Simulation summary

MoWFe2O8 (space group P2) by PBE => mean atomic volume 11 Å³/atom
Mo2S3Se (space group Pmc21) by r²SCAN+rVV10 (remark: doubtful: it includes the strain energy of another functional's geometry) => energy relative to the Pmm2 ordering -2.013 meV per atom
Nb2S5 (space group Pbam) by PBE (remark: doubtful) => a 6.257 angstrom
TiSi3C4 (space group P3m1) by MACE-MPA-0 (machine-learned potential) => mean atomic volume 11 Å³/atom
PtZrSi (space group F-43m) by PBEsol => mean atomic volume 19 Å³/atom [observed: PtZrSi (Pnma): volume 16.17 Å³/atom (295 K, diffraction)]
SnGe2SiO8 (space group Imm2), at 4 GPa by vdW-DF-C09 => calculated electronic band gap 1.8 eV
Al4CdMgO8 (space group F-43m) by r2SCAN (remark: doubtful) => hole effective mass (harmonic mean over directions) 1.125 m0
AlIn3N4 (space group P3m1) by GFN1-xTB (tight binding) => bulk modulus B 80 GPa
Fe2KP2 (space group I4/mmm) by MACE-MPA-0 (machine-learned potential) (remark: doubtful: it relaxed to a cell whose proportions differ from the given one's by over 8%) => E_f -0.6 eV atom⁻¹
Na2TeO3 (space group Pma2), +0.75% uniaxial strain along [100] by PET-OMAD-S (machine-learned potential) => mean atomic volume 16 Å³/atom [observed: unstrained Na2TeO3 (P21/c): volume 14.67 Å³/atom (diffraction)]
Ti3HfO8 (space group Immm) by PBE => a 6.075 angstrom, length of lattice vector b 6.625 angstrom, cell length c 6.678 angstrom, mass per unit volume 5.561 g/cc, avg. NN distance rNN 1.973 angstrom, d_min(O–first shell) 1.949 angstrom
Nb2Pd3Se8 (space group Pbam), -3.6% biaxial strain in the (010) plane, other dimensions held by PBE => strain energy per atom 14.61 meV per atom, ⟨σ∥⟩ (tension positive) -2.906 GPa
Mo2HfN3 (space group P63/mmc) by SevenNet-l3i5 (machine-learned potential) => mean atomic volume 11 Å³/atom
InAlO3 (space group Pm-3m) by WC => D(E) averaged from about 0.2 eV below to about 0.2 eV above EF 0.236 states/eV per atom
Sc5Al2N7 (space group R-3m), +3% uniaxial strain along [11-20] by PET-OMAD-S+D3(BJ) (machine-learned potential) => mean atomic volume 10 Å³/atom
SnFe4Ti2C (space group R-3m) by PET-OMat-S (machine-learned potential) => Voigt–Reuss–Hill shear modulus 55.19 GPa, Young's modulus (Voigt–Reuss–Hill average) 147.1 GPa, C11 212.4 GPa, C12 111.1 GPa, C13 93.35 GPa, C33 314.6 GPa